First-principles data

Crystal & Symmetry & System & Theory & Calculated lowest direct bandgap [eV] & measured \\
\hline
cubic CsO$_{4}$Cl & F-43m, cubic & +0.8% biaxial strain in the (001) plane & PBE0@PBE & 7.946 & - \\
hexagonal Na$_{2}$O & P6$_{3}$/mmc, hexagonal & - & PBEsol & 1.494 & - \\
cubic perovskite BaZrO$_{3}$ & - & started as P4mm & GW (G₀W₀@PBE) & 4.789 & smallest direct gap 4.86 eV (cubic perovskite, UV-visible transmittance) \\
CuAu-ordered GaInSb$_{2}$ & - & at 1.5 GPa & r²SCAN0 & 1.395 & Ga0.5In0.5Sb (alloy, F-43m) at ambient pressure: band gap 0.43 eV \\
rocksalt PbTe & - & +1.5% uniaxial strain along [001], other dimensions held & HSE03 & 1.108 & unstrained PbTe (rocksalt, Fm-3m): smallest direct gap 0.32 eV (300 K, direct) \\
trigonal ScIn$_{3}$N$_{4}$ & P3m1, trigonal & - & PBEsol & 0.564 & - \\
tetragonal SnSrHf$_{2}$O$_{6}$ & P4/mmm, tetragonal & at 3 GPa & PBE & 3.033 & - \\
CaZn3O4 & Amm2 & -1% biaxial strain in the (010) plane & HSE06@PBE & 2.980 & - \\
orthorhombic AlBN$_{2}$ & Pmm2, orthorhombic & at 1.5 GPa & PBE0 & 5.061 & - \\
trigonal SnMgSeTe & P3m1, trigonal & - & PBE0@PBE & 1.474 & - \\
SiC7 & P-43m & - & mBJ & 3.818 & - \\
In5GaP6 & P3m1 & -0.75% uniaxial strain along [0001] & PBEsol & 0.480 & - \\